formula	space group	case	method	mean atomic volume [Å3/atom]	expt.
B1 lanthanum monotelluride	-	under biaxial strain of -4.5% in the (111) plane	PBE	34	unstrained LaTe (Fm-3m): volume = 33.32 Å³/atom (diffraction)
ordered Mg0.5Zn0.5O	P-6m2, #187	under biaxial strain of -3% in the (0001) plane	PBEsol+U	10	-
Nb	Im-3m	-	LDA	17	volume = 17.98 Å³/atom (diffraction)
B3 zinc oxide	-	under biaxial strain of -3% in the (111) plane	PBEsol	11	unstrained ZnO (P63mc): volume = 11.90 Å³/atom (293 K, diffraction)